crystal	symmetry	theory	estimated Vickers hardness (empirical correlation) [GPa]	speed of sound (longitudinal, polycrystalline) [km s⁻¹]	v_t (polycrystal) [km s⁻¹]	Debye temperature derived from elastic moduli [K]	lab value
zinc-blende InSb	-	DFT (r2SCAN)	3.287	3.572	1.975	199.9	Knoop hardness 220 kgf/mm² (25 g load, orientation-dependent), longitudinal speed of sound 3.8 km/s, transverse speed of sound 1.91 km/s (293 K), Debye temperature 206 K (calorimetric, limit T to 0 K)
zinc-blende GaSb	F-43m	DFT-LDA	5.063	4.205	2.415	264.1	Knoop hardness 448 kgf/mm², or 4.39 GPa (single crystal), longitudinal speed of sound 4.26 km/s (298 K), transverse speed of sound 2.52 km/s, Debye temperature 265 K (bulk value)
AlSb	F-43m	MS2	4.908	4.891	2.776	298.1	Knoop hardness 4 GPa, longitudinal speed of sound 4.91 km/s, transverse speed of sound 2.84 km/s, Debye temperature 292 K
zinc-blende GaP	F-43m	MACE-MPA-0+D3(BJ) (machine-learned potential)	5.955	5.724	3.088	376.7	Knoop hardness 945 kgf/mm² (sphalerite, 25 g load), longitudinal speed of sound 6.32 km/s (298 K), transverse speed of sound 3.75 km/s, Debye temperature 456 K (zincblende)
zinc-blende AlP	F-43m	DFT (r2SCAN)	7.854	8.261	4.706	569.1	Knoop hardness 500 kgf/mm², or 4.9 GPa (zincblende, 300 K), Debye temperature 687 K (300 K)